Calculated properties

Task: estimate the r²SCAN result for GeSi2O6 (C222) (+3.6% biaxial strain in the (100) plane).
Answer: longest O–neighbour distance in the first coordination sphere 1.741 Å and ε_⊥ (normal to the (100) plane) -3.506 %

Task: estimate the B3PW91 result for GeSi3 (R3m).
Answer: calculated band gap 1.65 eV

Task: estimate the GGA-PBEsol result for the cesium lanthanum titanium sulfide CsLaTi2S6 (P-6m2).
Answer: calculated band gap 0.00 eV

Task: estimate the r2SCAN+rVV10 result for SbBN2 (P3m1) (on the lattice of AlBN2).
Answer: calculated band gap 0.00 eV

Q: What does LDA give for the strontium hafnium zirconium oxide Sr2HfZrO6 (I4/m) (remark: doubtful)?
A: The harmonic mean of the directional hole effective masses is 0.819 m_0.

Task: estimate the HSE06@PBE result for the indium gallium phosphide InGaP2 (P3m1) (at 6 GPa).
Answer: calculated band gap 1.59 eV
In the lab, Ga0.5In0.5P (alloy, F-43m) at ambient pressure shows a band gap of 1.92 eV (298 K, totally disordered alloy, near 1:1 Ga:In).

Task: estimate the GGA-PBE result for the niobium vanadium nitride NbVN2 (Pmm2) (-0.8% biaxial strain in the (001) plane).
Answer: mean atomic volume 9.7 Å3/atom

Task: estimate the rev-vdW-DF2 result for Lu2CH2 (I-4m2).
Answer: CBM effective mass 1.65 m_0

Task: estimate the revPBE result for the Co-Ti compound CoTi (R-3m).
Answer: calculated band gap 0.00 eV
When CoTi (Pm-3m) is measured, the band gap is 0 eV (a metal, no gap).

Task: estimate the GGA-PBE result for the Y-Hg compound YHg (Pm-3m) (remark: without LO-TO splitting).
Answer: highest phonon wavenumber at q = 0 (without LO–TO splitting) 93 1/cm

Task: estimate the GGA-PBEsol result for Pd4GeV (P-6m2).
Answer: calculated band gap 0.00 eV

Task: estimate the RPBE result for Zr2Ti2Hf3Si5 (C2) (remark: doubtful: it includes the strain energy of another functional's geometry).
Answer: formation energy from the elements -0.38 eV atom⁻¹

Q: What does HSE give for the tungsten sulfide WS2 (P6_3/mmc) (at 1 GPa)?
A: The calculated minimum direct band gap is 2.369 eV.
In experiments on WS2 (P63/mmc), the smallest direct gap is 1.97 eV (roughly, as the A exciton's energy, at an unstated temperature, by spectroscopic ellipsometry, on exfoliated multilayer flakes).

Task: estimate the GGA-PBEsol result for the cesium vanadium bromide CsVBr3 (P6_3/mmc) (+1.5% biaxial strain in the (10-10) plane) (remark: not the ground state).
Answer: net spin moment 0.60 μ_B/atom

Task: estimate the GGA-PBEsol result for the Ag-Cu-Ni-Sn compound Ag2Cu3NiSn2 (Amm2) (-1% biaxial strain in the (001) plane).
Answer: D(E) averaged from about 0.2 eV below to about 0.2 eV above E_F 0.384 states/eV per atom and mean in-plane stress σ_∥ (positive = tensile) -1.574 GPa

Task: estimate the LDA result for LuBiTi2O6 (P4/mmm).
Answer: D(E) averaged from about 0.2 eV below to about 0.2 eV above E_F 0.592 states/eV per atom

Q: What does GW (G0W0 from PBE) give for RbMg2AsSe (I-4m2) (-1.5% biaxial strain in the (001) plane)?
A: The calculated band gap is 1.62 eV.

Task: estimate the GGA-PBE result for the lithium tantalum oxide LiTaO3 (C2/c).
Answer: mass density 6.345 g/cc, mean nearest-neighbour distance 1.967 Å, unit-cell parameter a 5.599 Å, unit-cell edge length b 8.857 Å, cell length c 9.978 Å and conventional unit cell angle β 93.45 °
Measurements on LiTaO3 (R3c) find a density of 7450 kg/m³ (single crystal, trigonal 3m).

Q: What does GGA-PBE give for the cobalt manganese arsenide CoMnAs2 (Pmn2_1)?
A: The unit-cell parameter a is 3.452 Å, the unit-cell edge length b is 5.376 Å, the cell length c is 5.967 Å, the mass density is 7.910 g/cc, the mean nearest-neighbour distance is 2.342 Å and the shortest bond length from Co to its first coordination sphere is 2.349 Å.

Q: What does EAM (force field) give for fcc Mo (remark: doubtful: the cell is unstable against strain in DFT)?
A: The polycrystalline longitudinal sound velocity is 4.747 km s⁻¹, the S-wave velocity of the polycrystalline material is 2.421 km s⁻¹ and the Debye temperature from elastic wave velocities is 311.2 K.
In experiments on Mo (Im-3m), the longitudinal speed of sound is 6.3 km/s and the transverse speed of sound is 3.487 km/s (298 K, quasi-isotropic). In experiments on Mo (bcc, Im-3m), the Debye temperature is 380 K (mean value).

Q: What does CHGNet 0.3.0 (machine-learned potential) give for orthorhombic-I HfO2 (Pbca)?
A: The mean atomic volume is 11.7 Å3/atom.
Experiment gives HfO2 (Pbca) a volume of 11.04 Å³/atom (diffraction).

Q: What does r²SCAN give for the cobalt platinum nickel germanide CoPt2NiGe4 (Pm) (+0.8% uniaxial strain along [100])?
A: The longest Pt–neighbour distance in the first coordination sphere is 3.002 Å and the mean lateral strain ε_lat is -0.311 %.

Q: What does GGA-PBE give for Ga3NSb2 (Imm2) (remark: doubtful)?
A: The D(E) averaged from about 0.2 eV below to about 0.2 eV above E_F is 0.113 states/eV per atom.

Q: What does GGA-PBEsol give for Sr2SbCl (P3m1) (on the lattice of Ca2SbCl) (remark: without LO-TO splitting)?
A: The highest phonon wavenumber at q = 0 (without LO–TO splitting) is 242 1/cm.